Simulation summary

MgCdS2 (No. 166) by PET-OMAD-S (machine-learned potential) -> enthalpy of formation -1.00 eV per atom
Nb3W4 (No. 8), +1.5% shear strain between [010] and [001] by PET-OMat-S (machine-learned potential) -> energy relative to the unstrained structure 1.038 meV per atom, stress in shear 1.302 GPa
TaNbCo4 (No. 187), +1.2% biaxial strain in the (0001) plane by PBEsol (remark: doubtful) -> net spin moment 0.38 μB per atom
Sn3S4Se2 (No. 164), -0.75% biaxial strain in the (0001) plane by revPBE+D3 -> calculated minimum vertical band gap 1.233 eV
Co2Si (Pnma), no spin by LDA -> electronic density of states near the Fermi level (within about 0.4 eV) 1.063 states/eV per atom
IrCoAl2 (P4/mmm), +2.4% uniaxial strain along [100] by PBEsol -> c lattice constant 5.755 Å, density ρ 10.14 g/cc, mean distance to the closest neighbouring atom 2.508 Å, minimum first-shell coordination distance d_min of Al 2.484 Å, longest Al–X distance (X = first-shell neighbor) 3.051 Å, mean transverse strain ε_trans -0.691 %
V2Mo2O11 (No. 166), -1.5% uniaxial strain along [0001] by PBE+D3(BJ) -> mean transverse strain ε_trans 0.185 %
InS (No. 12), -1% biaxial strain in the (001) plane by revPBE+D3(BJ) -> volume 22.5 Å³/atom; vs measured: unstrained InS (Pnnm): volume = 23.29 Å³/atom (diffraction)
tetragonal SrHfO3 (No. 140), +1.5% uniaxial strain along [100] by PBE -> calculated energy band gap 3.98 eV; vs measured: unstrained SrHfO3 (cubic perovskite, Pm-3m): band gap = 6.1 eV
PtSn3P2 (P1) by PBE -> electronic density of states near the Fermi level (within about 0.4 eV) 0.204 states/eV per atom
AgCd2FeTe4 (Cm) by r2SCAN -> electronic density of states near the Fermi level (within about 0.2 eV) 0.343 states/eV per atom, spin polarization ratio near the Fermi energy -7.27 %, largest local magnetic moment (spin contribution) 3.544 μ_B
W2MoS3Se3 (No. 8), +0.75% biaxial strain in the (001) plane by HSE06@PBE -> calculated energy band gap 1.27 eV